Q: What does r2SCAN50 give for wurtzite AlN in P63mc, no. 186?
A: The calculated max. energy gap near EF is 8.663 eV and the calculated E_gap (HOMO-LUMO) is 8.663 eV.
As measured, it has a band gap of 6.2 eV (wurtzite, 300 K, direct).

Q: What does r2SCAN give for In2MnZr2S6 in C2/m, no. 12 (remark: not the ground state)?
A: The mean atomic volume is 24.1 A^3/atom.

Task: estimate the BEEF-vdW result for a S_{N} center in P4N3Cl11 in R3, no. 146 (1 in 6).
Answer: total magnetization of the cell 1 Bohr magnetons and largest atomic spin magnetic moment 0.242 Bohr magnetons

Q: What does HSE06 give for the (001) surface of CaNi4Ge6 in I-42m (4.4 Å film)?
A: The E_vac − EF is 4.42 eV.

Task: estimate the PBEsol result for a (110)-oriented surface of YScPd2 in Fm-3m, no. 225 (9.5 Å film).
Answer: average DOS within approximately ±0.2 eV of the Fermi level 0.705 states/eV per atom

Q: What does r2SCAN+rVV10 give for a (010)-oriented surface of MnBiO4 in Cmmm, no. 65 (13.5 Å film)?
A: The calculated energy gap is 0.00 eV.

Q: What does HSE06 give for ordered PbSe0.6Te0.4 in Immm, no. 71?
A: The calculated energy gap is 0.77 eV.

Task: estimate the rVV10 result for a sheet of ScTaO4 in P2/m (1 layer).
Answer: energy of cleavage 0.32 J/m2

Q: What does r2SCAN give for Sc3VIr12 in Im-3m, no. 229?
A: The calculated energy gap is 0.00 eV.

Q: What does BEEF-vdW give for the (100) surface of LaRuCoB2 in I-4m2 (11.3 Å film) (remark: doubtful: it includes the strain energy of another functional's geometry)?
A: The γ_surf is 2.16 J/m2.

Task: estimate the MACE-MPA-0 (machine-learned potential) result for Ag substituting for Al (site 3 of 3) in RuAl6 in Cmcm (1 in 24).
Answer: ΔE_sub 0.39 eV

Q: What does HSEsol give for the (010) surface of BaAuSbTe3 in P21/m (8.9 Å film)?
A: The IP is 4.79 eV.

Task: estimate the PBEsol result for a neutral Ge vacancy (site 3 of 4) in SnGe4Se4Te in Cm (30-atom cell, from the pure elements).
Answer: defect formation enthalpy ΔHf 0.51 eV

Task: estimate the SevenNet-l3i5 (machine-learned potential) result for La4B2O2N3 in Cm, no. 8.
Answer: ΔHf -1.85 eV per atom

Task: estimate the HSEsol result for ordered InP0.5Sb0.5 in C2, no. 5.
Answer: calculated direct gap Eg,dir 0.474 eV

Q: What does PBEsol give for a (010)-oriented surface of SrScCuTe3 in P21/m, no. 11 (6.3 Å film)?
A: The IP is 4.25 eV.

Q: What does MS1 give for a W_{Y} center in thortveitite-type Y2Si2O7 (1 in 6)?
A: The total magnetization of the cell is 3 Bohr magnetons and the largest atomic spin magnetic moment is 2.295 Bohr magnetons.

Task: estimate the HSE06 result for a neutral O interstitial in LaIrSbO6 in P312 (27-atom cell).
Answer: average DOS within approximately ±0.4 eV of the Fermi level 0.001 states/eV per atom, total magnetization of the cell 3 Bohr magnetons and largest atomic spin magnetic moment 0.566 Bohr magnetons

Q: What does HSE06 give for a neutral v_{Ca} center in Ca2Au4AgAl3 in P-4m2, no. 115 (30-atom cell, from the pure elements) (remark: doubtful: it includes the strain energy of another functional's geometry)?
A: The defect formation enthalpy ΔHf is 3.12 eV.

Task: estimate the r2SCAN result for a neutral H_{i} center in Ba2IrCuO6 in I4/m, no. 87 (30-atom cell, from the pure elements) (remark: not the ground state).
Answer: defect formation enthalpy ΔHf -0.87 eV

Task: estimate the OFR2 result for a neutral v_{C} center (next to 3 Nb and 3 Ta) in Ta3Nb2TiC6 in P-1, no. 2 (24-atom cell, from the pure elements) (remark: doubtful: it includes the strain energy of another functional's geometry).
Answer: defect formation enthalpy ΔHf 0.65 eV

Task: estimate the r2SCAN+D3(BJ)-ATM result for a neutral v_{H} center in a sheet of H3OBr (35-atom cell) (remark: doubtful).
Answer: EA 6.50 eV

Task: estimate the r2SCAN result for cubic perovskite CsCdBr3.
Answer: unit cell dimension a 5.545 angstrom, mass density 4.724 g/cm3, average nearest-neighbor distance 3.002 angstrom and mean bond length at the Br site for 2-fold coordination 2.773 angstrom
When it is measured, a = 5.33 Å (diffraction). When CsCdBr3 (hexagonal, P63/mmc) is measured, the density is 4.77 g/cm³.

Q: What does HSE06 give for a (100)-oriented surface of CsSbF4 in C2, no. 5 (11.3 Å film)?
A: The calculated direct gap Eg,dir is 5.745 eV.